Computed values

In experiments on unstrained LuAuGe (P63mc), the resistivity is 90 μΩ cm (polycrystal, 300 K). We ran GGA-PBEsol on hexagonal LuAuGe (P63mc, No. 186) (biaxial ε∥ = +4.5%, (0001) plane) (remark: doubtful) and found that its resistivity from phonons at 300 K (in the basal plane) is 43.52 μΩ cm, its resistivity from phonons at 300 K (along c) is 103.1 μΩ cm, its electron-phonon coupling constant λ is 0.164 and its electrons' mean free path at 300 K is 13.06 nm.